First-principles data

* YAlN2 (space group P-4m2): PBEsol volume 13.9 Å3/atom
* GaAl2BN4 (space group Ama2): PBE formation energy per atom -0.95 eV per atom
* AlBAs2 (space group Cm): r2SCAN electronic DOS in a window of about ±0.4 eV centered on the Fermi energy 0.128 states/eV per atom
* Zr4CN3 (space group Pm-3m), (001)-plane biaxial strain: -3%: PET-MAD-S 1.6 (machine-learned potential) strain energy 41.62 meV/atom, mean in-plane stress (negative in compression) -19.64 GPa
* Fe3C2Ge (space group P63/mmc): PET-OMat-S (machine-learned potential) lowest optical phonon frequency at Γ (imaginary shown as negative) 21.68 cm⁻¹
* CrBiMoSb3 (space group Pm), +2.4% uniaxial strain along [100]: LDA electronic DOS in a window of about ±0.2 eV centered on the Fermi energy 0.964 states/eV per atom, degree of spin polarisation around E_F -19.80 %, max. atomic spin moment m_s 2.486 μB
* K2MnCoF6 (space group P4/mmm), +2.4% [100] uniaxial strain, lateral dimensions fixed: LDA (remark: not the ground state) theoretical energy band gap 0.00 eV
* δ′-NbN (space group P63/mmc), -3% biaxial strain in the (10-10) plane: revPBE theoretical energy band gap 0.00 eV; vs measured: unstrained NbN (Fm-3m): band gap 0 eV (a metal, no gap)